First-principles data

- trigonal Pb<sub>2</sub>Bi<sub>2</sub>Te<sub>4</sub>S [P-3m1]: r2SCAN+rVV10 net magnetic moment μ 0.00 μ_B/atom
- MgAl2TiO6 [R3]: r2SCAN meta-GGA net magnetic moment μ 0.00 μ_B/atom
- orthorhombic NaAg<sub>2</sub>SI [Amm2]: r2SCAN+rVV10 net magnetic moment μ 0.00 μ_B/atom
- CoO2 [P-4m2]: r2SCAN+U net magnetic moment μ 0.00 μ_B/atom
- monoclinic CaMgVN<sub>3</sub> (calcium magnesium vanadium nitride) [Cc]: r2SCAN meta-GGA net magnetic moment μ 0.00 μ_B/atom
- K2CoVO5 [P21]: r2SCAN+U net magnetic moment μ 0.00 μ_B/atom
- hexagonal intermetallic YNi<sub>4</sub>Zn [P-6m2]: r2SCAN meta-GGA net magnetic moment μ 0.04 μ_B/atom
- trigonal sodium ferrite (NaFeO<sub>2</sub>) [P3<sub>1</sub>21]: r2SCAN+U net magnetic moment μ 0.00 μ_B/atom [expt.: NaFeO2 (R-3m): saturation moment per atom = 1.25 μB (in a saturating field, pulsed-field magnetization to 25 T)]
- tetragonal intermetallic NbBi [P4/nmm]: DFT (PBE) net magnetic moment μ 0.00 μ_B/atom
- KAgVF7 [Imma]: r2SCAN+U net magnetic moment μ 0.00 μ_B/atom
- tetragonal Na<sub>2</sub>BaAs<sub>2</sub> (sodium barium arsenide) [I4/mmm]: HSEsol net magnetic moment μ 0.00 μ_B/atom
- orthorhombic WIrB<sub>4</sub> (tungsten iridium boride) [Pmma]: r2SCAN meta-GGA net magnetic moment μ 0.00 μ_B/atom